formula & space group & system & functional & result & measured \\
\hline
rock-salt CsCl & Fm-3m & - & optB86b-vdW & formation energy -2.2 eV/atom & CsCl (Pm-3m): formation enthalpy = -2.295 eV/atom (compiled standard enthalpy) \\
Cs2CuInCl6 & No. 225 & anion: Cl & r²SCAN+rVV10 & energy change on hydrolysis to give HCl 0.38 eV per H₂O & - \\